DFT results

La₃Pt₂In₃ (space group No. 189) by HISS → density of states within about 0.4 eV of the Fermi energy 0.492 states/eV per atom
CoPd5HfGe4 (space group Amm2) by HISS → density of states within about 0.4 eV of the Fermi energy 0.279 states/eV per atom
trirutile WV₂O₆ by DFT-PBEsol → density of states within about 0.4 eV of the Fermi energy 0.568 states/eV per atom, spin polarization near the Fermi level 44.07 %, largest on-site spin moment 1.253 μB; vs measured: ordered moment = 0.9 μB (for V, neutron powder diffraction)
LaNi₂Ga (space group No. 166), Fe-for-Ni substitution (FeNi), 1 in every 16 substituted by SG4 → density of states within about 0.4 eV of the Fermi energy 0.739 states/eV per atom
La₂Au₄AgGe₃ (space group No. 115), neutral Ge-on-Au antisite (GeAu) (site 2 of 3), 30 atoms per supercell by DFT-HSE06 → density of states within about 0.4 eV of the Fermi energy 0.324 states/eV per atom
TaMo₂B₂ (space group No. 127), C-for-B substitution (CB), 1 in every 12 substituted by DFT-r2SCAN → density of states within about 0.4 eV of the Fermi energy 0.454 states/eV per atom
Y5Si3 (space group P63/mcm), Al substituting for Si, 1 in 12 by r²SCAN+SOC → density of states within about 0.4 eV of the Fermi energy 0.579 states/eV per atom
Ag₉In₂Bi (space group No. 123), neutral native In interstitial (Inᵢ), 24 atoms per supercell by mBEEF → density of states within about 0.4 eV of the Fermi energy 0.265 states/eV per atom
Nb₂MoGa₂ (space group No. 127), neutral Nb-on-Ga antisite (NbGa), 30 atoms per supercell by HSE12 → density of states within about 0.4 eV of the Fermi energy 0.318 states/eV per atom
Sc₂Rh₅B₂Si (space group No. 127), Ge-for-Si substitution (GeSi), 1 in every 4 substituted by vdW-DF2 → density of states within about 0.4 eV of the Fermi energy 0.285 states/eV per atom
Pt₂Au₂Cu₃ (space group No. 2), In-for-Au substitution (InAu), 1 in every 8 substituted by DFT-r2SCAN → density of states within about 0.4 eV of the Fermi energy 0.385 states/eV per atom
Heusler FeCo₂Ge, Mg-for-Fe substitution (MgFe), 1 in every 8 substituted by r²SCAN+rVV10 → density of states within about 0.4 eV of the Fermi energy 0.188 states/eV per atom, spin polarization near the Fermi level 69.30 %, M_tot per cell 42 μB, largest on-site spin moment 3.087 μB
Mg3AuN (space group Pm-3m), neutral Au-on-Mg antisite, 40-atom cell by HISS → density of states within about 0.4 eV of the Fermi energy 0.263 states/eV per atom
Sr2AuGa4Ge3 (space group P-4m2) by DFT-r2SCAN → density of states within about 0.4 eV of the Fermi energy 0.287 states/eV per atom
CaCoNiSi₂ (space group No. 119) by DFT-PBEsol → density of states within about 0.4 eV of the Fermi energy 0.649 states/eV per atom
Au₈AgZn₅ (space group No. 82) by DFT-HSE06 → density of states within about 0.4 eV of the Fermi energy 0.240 states/eV per atom
EuCuSb (space group No. 194) by DFT-PBEsol (remark: doubtful: the average over energy may be far from the value at the Fermi level itself, and can even change the other way) → density of states within about 0.4 eV of the Fermi energy 2.431 states/eV per atom, spin polarization near the Fermi level 95.71 %
NbTi5Si6 (space group Immm) by DFT-HSE06 → density of states within about 0.4 eV of the Fermi energy 0.416 states/eV per atom
Nb₅Te₄ (space group No. 87) by DFT-r2SCAN → density of states within about 0.4 eV of the Fermi energy 0.591 states/eV per atom
Hf₂Ta₂V₃C₇ (space group No. 166), Zr-for-Ta substitution (Zr_Ta), 25% Zr-doped by rMS-RPBEl → density of states within about 0.4 eV of the Fermi energy 0.388 states/eV per atom
YScCu (space group No. 157), neutral Sc-site vacancy (VSc), 27 atoms per supercell by DFT-PBEsol → density of states within about 0.4 eV of the Fermi energy 0.970 states/eV per atom
CaLa₃Se₄ (space group No. 221) by r²SCAN+SOC → density of states within about 0.4 eV of the Fermi energy 0.511 states/eV per atom
Mo₂NiAl₉ (space group No. 1), neutral Mo-on-Al antisite (MoAl) (site 5 of 5), 36 atoms per supercell by DFT-HSE06 → density of states within about 0.4 eV of the Fermi energy 0.331 states/eV per atom
La₄RhO₇ (space group No. 12), neutral H interstitial (Hᵢ), 36 atoms per supercell by r²SCAN+D3(BJ)-ATM → density of states within about 0.4 eV of the Fermi energy 0.177 states/eV per atom